Calculated properties

Task: estimate the HSEsol result for Ca3Cr2Si3O12 garnet.
Answer: computed band gap 5.33 eV

Q: What does G0W0@r²SCAN with spin-orbit coupling give for CuMnO2 (C2/m) (on the r2SCAN+U structure)?
A: The computed band gap is 1.52 eV.

Task: estimate the G0W0@r²SCAN result for B1 RbI (on the r2SCAN+rVV10 structure).
Answer: computed band gap 6.53 eV
In the lab, RbI (Fm-3m) shows a band gap of 6.1 eV (rocksalt).

Q: What does HSE06+D3 give for H3PO4 (P21/c, No. 14)?
A: The computed band gap is 8.00 eV.

Task: estimate the B3LYP result for ErBiW2O9 (erbium bismuth tungsten oxide) (Pnma, No. 62) (remark: 4f levels left out).
Answer: computed band gap 4.60 eV

Q: What does HISS give for matlockite-type BiOI (on the r2SCAN+rVV10 structure)?
A: The computed band gap is 2.66 eV.
In the lab, it shows a band gap of 1.7 eV (matlockite, approximate value).

Q: What does HSE give for alpha-CdSO4 (Pmn21, No. 31)?
A: The computed band gap is 5.24 eV.

Task: estimate the RPBE result for the Ru-In compound RuIn3 (P42/mnm, No. 136).
Answer: computed band gap 0.29 eV

Q: What does G0W0@r²SCAN give for Ba2B6O9(OH)4 (P21, No. 4) (on the r2SCAN structure)?
A: The computed band gap is 8.66 eV.

Q: What does HSEsol give for orthorhombic GeS (Pnma, No. 62)?
A: The computed band gap is 1.59 eV.
Experiment gives it a band gap of 1.8 eV (orthorhombic).

Task: estimate the r²SCAN+D4 result for YCl3 (C2/m).
Answer: computed band gap 5.15 eV

Task: estimate the revPBE result for TlInP2Se6 (P-1, No. 2) (remark: it relaxed far from the starting structure).
Answer: computed band gap 1.59 eV

Task: estimate the PBE0 result for SeCl4 (C2/c, No. 15) (remark: it relaxed far from the starting structure).
Answer: computed band gap 4.87 eV

Task: estimate the r²SCAN+rVV10 result for zero-dimensional perovskite Cs4PbBr6 (R-3c).
Answer: computed band gap 4.20 eV
When it is measured, the optical gap is 3.6 eV (powder, 295 K, diffuse reflectance).

Task: estimate the r²SCAN0 result for TlAgSe2 (thallium silver selenide) (P-31m, No. 162) (remark: it relaxed far from the starting structure).
Answer: computed band gap 0.76 eV
In the lab, TlAgSe2 (phase not stated) shows a band gap of 0.72 eV.

Q: What does HSE give for Ba2CuTeO6 (C2/m, No. 12)?
A: The computed band gap is 3.52 eV.

Task: estimate the revPBE result for delafossite LaCuO2 (R-3m).
Answer: computed band gap 2.56 eV

Task: estimate the HISS result for Ba2GdInTe5 (barium gadolinium indium telluride) (Cmc21, No. 36) (on the r2SCAN+rVV10 structure).
Answer: computed band gap 1.64 eV

Task: estimate the HSE result for In4Se3 (indium selenide) (Pnnm, No. 58).
Answer: computed band gap 0.82 eV
Experimentally, it has a band gap of 0.65 eV.

Q: What does r²SCANh give for beta-NaFeO2-type LiGaSe2?
A: The computed band gap is 3.33 eV.
Experiment gives it a band gap of 3.65 eV (single crystal, 298 K).

Task: estimate the PBE0 result for antifluorite Mg2Si (on the r2SCAN structure).
Answer: computed band gap 1.17 eV
As measured, it has a band gap of 0.77 eV (extrapolated to 0 K).

Q: What does LDA give for rocksalt PrAs (remark: 4f levels left out)?
A: The computed band gap is 0.00 eV.

Task: estimate the GGA-PBEsol result for yellow InCl.
Answer: computed band gap 1.89 eV

Task: estimate the LC-ωPBE result for orthorhombic perovskite NdScO3 (on the r2SCAN structure) (remark: 4f levels left out).
Answer: computed band gap 11.71 eV
As measured, NdScO3 (Pnma) has a band gap of 5.52 eV (film, ellipsometry).

Q: What does G0W0@HSE06 give for HgCl (I4/mmm) (on the r2SCAN+rVV10 structure)?
A: The computed band gap is 4.25 eV.
Measurements on it find a band gap of 3.5 eV.

Task: estimate the r²SCANh result for BiCu3S3 (P212121).
Answer: computed band gap 1.63 eV
Measurements on it find a band gap of 1.2 eV (indirect, approximate, optical absorption).

Task: estimate the G0W0@r²SCAN result for antifluorite Na2Se (Fm-3m, No. 225) (on the r2SCAN+rVV10 structure).
Answer: computed band gap 4.22 eV

Task: estimate the G0W0@r²SCAN+U result for HgCr2S4 (mercury chromium sulfide) (Fd-3m, No. 227) (on the r2SCAN structure).
Answer: computed band gap 1.31 eV
In experiments on it, the optical gap is 1.4 eV (spinel, 298 K).

Task: estimate the vdW-DF-cx result for Cd12Ge17B8O58 (P-4).
Answer: computed band gap 2.04 eV
As measured, Cd12Ge17B8O58 (phase not stated) has a band gap of 4.27 eV (powder).

Task: estimate the r²SCAN result for cubic KMnF3.
Answer: computed band gap 3.32 eV

Q: What does PBE0 give for SiI4 (Pa-3, No. 205)?
A: The computed band gap is 4.75 eV.

Task: estimate the GGA-PBEsol result for Cs2SnP2Se6 (P21/c, No. 14).
Answer: computed band gap 1.71 eV
Measurements on it find a band gap of 2.06 eV (monoclinic).